Calculated properties

According to PET-OMat-S (machine-learned potential), Co4InZn [P-6m2, hexagonal] has an elastic stiffness coefficient c44 of 10.21 GPa.
At the rVV10 level, 3R graphite (C) (initial space group C2/m) shows an elastic stiffness coefficient c44 of 4.04 GPa, an energy relative to the R-3m (form 1) phase of 0.010 meV/atom and a ν (Hill average) of 0.209. Measurements on C (diamond, Fd-3m) find a Poisson's ratio of 0.07 (indenter).
According to PET-OMAD-S+D3(BJ) (machine-learned potential), Se2Te3Zn5 [I-4m2, tetragonal] has an elastic stiffness coefficient c44 of 33.26 GPa, a ν (Hill average) of 0.315, a longitudinal wave velocity of the polycrystalline aggregate of 3.965 km/s, a polycrystalline shear wave velocity of 2.062 km/s and a Debye temperature from elastic constants of 235.6 K.
According to PBEsol, Cu [Fm-3m, cubic] has an elastic stiffness coefficient c44 of 92.17 GPa, a ν (Hill average) of 0.341, a longitudinal wave velocity of the polycrystalline aggregate of 5.123 km/s, a polycrystalline shear wave velocity of 2.515 km/s and a Debye temperature from elastic constants of 374.3 K. In the lab, it shows a C44 of 75 GPa (cubic, single crystal, 298 K), a Poisson's ratio of 0.33 (polycrystal, cast), a longitudinal speed of sound of 4.6 km/s (commercially pure copper M2), a transverse speed of sound of 2.26 km/s (polycrystal, 293 K) and a Debye temperature of 343 K (fcc).
According to SevenNet-0+D3(BJ) (machine-learned potential), SbScSe2Te [R3m, rhombohedral] has an elastic stiffness coefficient c44 of 15.47 GPa and a ν (Hill average) of 0.317.
At the PET-OMAD-S (machine-learned potential) level, CdS2Zn [P3m1, trigonal] shows an elastic stiffness coefficient c44 of 20.08 GPa, a ν (Hill average) of 0.342, a longitudinal wave velocity of the polycrystalline aggregate of 4.598 km/s, a polycrystalline shear wave velocity of 2.253 km/s and a Debye temperature from elastic constants of 269.3 K.
At the PET-OMAD-S (machine-learned potential) level, CGe4Si4Sn [R3m, rhombohedral] shows an elastic stiffness coefficient c44 of 34.84 GPa, a ν (Hill average) of 0.300, an estimated Vickers hardness (empirical correlation) of 5.420 GPa, a longitudinal wave velocity of the polycrystalline aggregate of 5.337 km/s, a polycrystalline shear wave velocity of 2.853 km/s and a Debye temperature from elastic constants of 349.0 K.
At the PBEsol level, rock-salt CV shows an elastic stiffness coefficient c44 of 198.4 GPa, a ν (Hill average) of 0.219, a longitudinal wave velocity of the polycrystalline aggregate of 10.33 km/s, a polycrystalline shear wave velocity of 6.197 km/s and a Debye temperature from elastic constants of 990.0 K. As measured, it has a Poisson's ratio of 0.22 (cubic).
At the PET-MAD-S 1.6+D3(BJ) (machine-learned potential) level, InN2Sc [R-3m, rhombohedral] shows an elastic stiffness coefficient c44 of 95.41 GPa.
According to PBE+D3(BJ), MgN2Sn [R3m, rhombohedral] has an elastic stiffness coefficient c44 of 40.81 GPa, a ν (Hill average) of 0.303, a longitudinal wave velocity of the polycrystalline aggregate of 6.112 km/s, a polycrystalline shear wave velocity of 3.252 km/s and a Debye temperature from elastic constants of 443.9 K.
At the LDA level, GeSi [P63mc, hexagonal] (fixed SiSn cell) (remark: doubtful) shows an elastic stiffness coefficient c44 of 34.75 GPa, a ν (Hill average) of -0.046, a longitudinal wave velocity of the polycrystalline aggregate of 4.912 km/s, a polycrystalline shear wave velocity of 3.548 km/s and a Debye temperature from elastic constants of 384.4 K.
At the SevenNet-0 (machine-learned potential) level, Ag5AsInO6 [P312, trigonal] shows an elastic stiffness coefficient c44 of 17.68 GPa.
According to PET-OMat-S (machine-learned potential), L10 CoPt has an elastic stiffness coefficient c44 of 117.9 GPa, a ν (Hill average) of 0.232, a longitudinal wave velocity of the polycrystalline aggregate of 4.260 km/s, a polycrystalline shear wave velocity of 2.516 km/s and a Debye temperature from elastic constants of 349.0 K.
According to PET-OMat-S (machine-learned potential), Fe3S3Tl [P63/m, hexagonal] has an elastic stiffness coefficient c44 of 9.67 GPa and a ν (Hill average) of 0.185.
At the PBEsol level, BrK [Pm-3m, cubic] shows an elastic stiffness coefficient c44 of 5.89 GPa, a ν (Hill average) of 0.278, a longitudinal wave velocity of the polycrystalline aggregate of 3.119 km/s, a polycrystalline shear wave velocity of 1.730 km/s and a Debye temperature from elastic constants of 183.9 K. In the lab, BrK (Fm-3m) shows a Debye temperature of 177 K (representative value). In the lab, BrK (NaCl structure, Fm-3m) shows a longitudinal speed of sound of 3.032 km/s (polycrystal, derived from elastic constants and density, VRH average) and a transverse speed of sound of 1.685 km/s (polycrystal, derived from elastic constants and density, VRH average). In the lab, BrK (rocksalt, Fm-3m) shows a Poisson's ratio of 0.3.
At the PBE+D3(BJ) level, AsFLiN [R3m, rhombohedral] shows an elastic stiffness coefficient c44 of 2.52 GPa.
At the MACE-MPA-0 (machine-learned potential) level, Co2Cu [I4/mmm, tetragonal] shows an elastic stiffness coefficient c44 of 117.7 GPa, a ν (Hill average) of 0.292, a longitudinal wave velocity of the polycrystalline aggregate of 5.572 km/s, a polycrystalline shear wave velocity of 3.022 km/s and a Debye temperature from elastic constants of 446.9 K.
At the PET-OMat-S (machine-learned potential) level, Co3PdSi4 [R3, rhombohedral] shows an elastic stiffness coefficient c44 of 77.34 GPa, a ν (Hill average) of 0.318, a longitudinal wave velocity of the polycrystalline aggregate of 6.640 km/s, a polycrystalline shear wave velocity of 3.432 km/s and a Debye temperature from elastic constants of 504.0 K.
According to SevenNet-0 (machine-learned potential), GeIn2LaSi [I4mm, tetragonal] has an elastic stiffness coefficient c44 of 1.65 GPa and a ν (Hill average) of 0.444.
At the SevenNet-l3i5 (machine-learned potential) level, As3Ga5PSb [R3m, rhombohedral] shows an elastic stiffness coefficient c44 of 26.43 GPa, a ν (Hill average) of 0.293, an estimated Vickers hardness (empirical correlation) of 4.369 GPa, a longitudinal wave velocity of the polycrystalline aggregate of 4.452 km/s, a polycrystalline shear wave velocity of 2.409 km/s and a Debye temperature from elastic constants of 276.8 K.
At the PBEsol level, CdSc [Pm-3m, cubic] (fixed ScPt cell) shows an elastic stiffness coefficient c44 of 106.0 GPa and a ν (Hill average) of 0.365.
According to PET-MAD-S 1.6 (machine-learned potential), CdHgSe3Zn [P3m1, trigonal] has an elastic stiffness coefficient c44 of 15.83 GPa, a ν (Hill average) of 0.344, a longitudinal wave velocity of the polycrystalline aggregate of 3.436 km/s, a polycrystalline shear wave velocity of 1.675 km/s and a Debye temperature from elastic constants of 186.8 K.
According to PET-OMAD-S (machine-learned potential), chalcopyrite As2MgSi has an elastic stiffness coefficient c44 of 37.75 GPa, a ν (Hill average) of 0.327, a longitudinal wave velocity of the polycrystalline aggregate of 5.030 km/s, a polycrystalline shear wave velocity of 2.548 km/s and a Debye temperature from elastic constants of 297.4 K.
At the WC level, Ag [Fm-3m, cubic] shows an elastic stiffness coefficient c44 of 60.34 GPa, a ν (Hill average) of 0.363, a longitudinal wave velocity of the polycrystalline aggregate of 4.018 km/s, a polycrystalline shear wave velocity of 1.863 km/s and a Debye temperature from elastic constants of 243.6 K. Measurements on it find a C44 of 46 GPa (single crystal, 300 K), a Poisson's ratio of 0.37 (polycrystal, 295 K), a longitudinal speed of sound of 3.65 km/s (polycrystal, 295 K), a transverse speed of sound of 1.61 km/s (isotropic) and a Debye temperature of 225 K (compiled low-temperature limit).
According to PW91, cubic NZr has an elastic stiffness coefficient c44 of 120.4 GPa, a ν (Hill average) of 0.249, a longitudinal wave velocity of the polycrystalline aggregate of 7.933 km/s, a polycrystalline shear wave velocity of 4.583 km/s and a Debye temperature from elastic constants of 659.4 K. As measured, NZr (Fm-3m) has a C44 of 138 GPa (295 K, neutron scattering), a Poisson's ratio of 0.26 and a Debye temperature of 515 K (calorimetric).
According to PET-OMat-S (machine-learned potential), GeO2 [R32, rhombohedral] has an elastic stiffness coefficient c44 of 24.95 GPa, a ν (Hill average) of 0.345, a longitudinal wave velocity of the polycrystalline aggregate of 4.609 km/s, a polycrystalline shear wave velocity of 2.242 km/s and a Debye temperature from elastic constants of 279.2 K. Experiment gives GeO2 (amorphous) a longitudinal speed of sound of 3.61 km/s (290 K) and a Debye temperature of 309 K (low-temperature limit). Experiment gives GeO2 (amorphous, vitreous) a Poisson's ratio of 0.19 (77 K). Experiment gives GeO2 (rutile, P42/mnm) a transverse speed of sound of 4.85 km/s (polycrystal).
According to PET-MAD-S 1.6 (machine-learned potential), Re3S4TaTe4 [R3m, rhombohedral] has an elastic stiffness coefficient c44 of 23.10 GPa, a ν (Hill average) of 0.313, a longitudinal wave velocity of the polycrystalline aggregate of 3.472 km/s, a polycrystalline shear wave velocity of 1.813 km/s and a Debye temperature from elastic constants of 215.4 K.
According to PET-MAD-S 1.6 (machine-learned potential), AgS2Sb [R-3, rhombohedral] has an elastic stiffness coefficient c44 of 13.92 GPa, a ν (Hill average) of 0.310, a longitudinal wave velocity of the polycrystalline aggregate of 2.942 km/s, a polycrystalline shear wave velocity of 1.543 km/s and a Debye temperature from elastic constants of 179.4 K.
At the MACE-MPA-0 (machine-learned potential) level, ReS6W [P4/m, tetragonal] shows an elastic stiffness coefficient c44 of 7.92 GPa and a ν (Hill average) of 0.371.
According to PBEsol, GaInPSb [R3m, rhombohedral] has an elastic stiffness coefficient c44 of 26.71 GPa, a ν (Hill average) of 0.273, an estimated Vickers hardness (empirical correlation) of 4.715 GPa, a longitudinal wave velocity of the polycrystalline aggregate of 4.380 km/s, a polycrystalline shear wave velocity of 2.450 km/s and a Debye temperature from elastic constants of 270.9 K.
At the SevenNet-0 (machine-learned potential) level, ZrZn2Ge [P4/mmm] shows an elastic stiffness coefficient c44 of 27.83 GPa, a ν (Hill average) of 0.375, a longitudinal wave velocity of the polycrystalline aggregate of 4.647 km/s, a polycrystalline shear wave velocity of 2.080 km/s and a Debye temperature from elastic constants of 271.0 K.
According to MACE-MPA-0 (machine-learned potential), InIrPt2 [P4/mmm, tetragonal] has an elastic stiffness coefficient c44 of 96.08 GPa, a ν (Hill average) of 0.346, a longitudinal wave velocity of the polycrystalline aggregate of 4.116 km/s, a polycrystalline shear wave velocity of 1.996 km/s and a Debye temperature from elastic constants of 263.7 K.